DFT results

At the TPSS level, SnMnTl2Te4 (I-42m) shows a net moment of 0.00 μB per atom.
At the HLE17 level, hexagonal gadolinium oxide (sheared by +3.6% between the [11-20] and [1-100] axes) shows a net moment of 2.80 μB per atom.
At the r²SCAN+SOC level, Cu3V (Pm-3m) shows a net moment of 0.83 μB per atom.
At the DFT-LDA level, NiPt5Fe4 (P4/mmm) (under 1.5 GPa) shows a net moment of 1.33 μB per atom.
At the r2SCAN meta-GGA level, CrCaBr6 (R-3) shows a net moment of 0.25 μB per atom.
At the LAK level, TaCrSr2O6 (P4/mbm) (ferromagnetically ordered) shows a net moment of 0.30 μB per atom.
At the r2SCAN meta-GGA level, PdCo2Fe2Ni2 (Cm) (R3m chemical order, 0% hetero-pairs) shows a net moment of 1.58 μB per atom.
At the PBEsol+SOC level, B19 AuTi (Pmma) (remark: doubtful: the result may owe much to the strain of another method's geometry) shows a net moment of 0.42 μB per atom.
According to mTASK, MnS (P42/mnm) (at 5 GPa) has a net moment of 0.00 μB per atom.
At the DFT-LDA level, L12 Pd3Fe (Pm-3m) (uniaxial [110] strain of -2.4%) shows a net moment of 1.05 μB per atom. In experiments on unstrained Pd3Fe (Pm-3m), the saturation moment per atom is 1.09 μB (experimental moment per formula unit).
According to MS-PBEl, La3Cr2N6 (I4/mmm) (spins ferromagnetic) has a net moment of 0.25 μB per atom.
According to AM05+SOC, CuSiO3 (Pmma) (-2.4% biaxial strain in the (001) plane) (remark: not the ground state) has a net moment of 0.20 μB per atom.